SCAN predicts that the tantalum niobium vanadium nitride Ta2Nb2VN5 (P-6m2, #187) has a near-Fermi-level density of states (DOS, window half-width ≈ 0.2 eV) of 0.068 states/eV per atom. DFT-PBEsol predicts that CaMgC2N4 (R-3m) (remark: without LO-TO splitting) has a highest Γ-point phonon frequency of 2246 1/cm. DFT (LDA) gives C12H8N2Te4 (P-1, #2) (at 2 gigapascals) a near-Fermi-level density of states (DOS, window half-width ≈ 0.4 eV) of 0.092 states/eV per atom. DFT-HSE06 predicts that the gold bismuth selenide Au2BiSe (R-3m, #166) has a formation energy per atom of 0.06 eV/atom. DFT-PBEsol predicts that the Rh-Pt compound Rh5Pt4 (I4/mmm, #139) has an atomic volume of 14.2 A^3/atom. HSE06+BSE gives Ba2CdSe2F2 (P-4m2) an optical transition energy (median) of 6.058 eV. DFT-r2SCAN predicts that the Cd-La-Ni compound Cd2LaNi (Cmcm, #63) (ε_[010] = +0.75%, uniaxial) has a calculated VBM–CBM gap of 0.00 eV. DFT-HSE06 predicts that Be2Zn2STe3 (Pmm2, #25) (at 1.5 gigapascals) has a longest Te bond length in the first coordination shell of 2.592 Å and a (V − V0)/V0 of -2.292 %. r2SCAN+D3(BJ) gives TeAs2 (P-3m1) (at 1 GPa) an atomic volume of 24.1 A^3/atom. DFT-HSE06 gives scheelite-type ZrSiO4 (at 8 gigapascals) an atomic volume of 9.5 A^3/atom. Experiment gives ZrSiO4 (I41/a) at ambient pressure a volume of 9.81 Å³/atom (diffraction). DFT-PBEsol predicts that Sn10SSeTe8 (C2/m, #12) has a formation energy per atom of -0.29 eV/atom. PET-OMAD-S+D3(BJ) (machine-learned potential) gives GeBiSe3 (R-3, #148) an atomic volume of 25.0 A^3/atom. r2SCAN+rVV10 predicts that C6H7NO3 (P2_1/m, #11) (at 6 gigapascals) has a calculated VBM–CBM gap of 2.84 eV. DFT (LDA) predicts that B1 YN (-1.6% (110) biaxial strain) has a lowest zone-centre optic mode frequency (negative when imaginary) of 171.5 1/cm. DFT-r2SCAN predicts that CsNaTlBi (R3m) (remark: doubtful) has an effective mass of electrons of 0.28 m_e. DFT-r2SCAN predicts that the scandium manganese titanium oxide Sc2MnTiO6 (R3, #146) (remark: doubtful) has an orientationally averaged effective hole mass (harmonic average) of 3.878 m_e.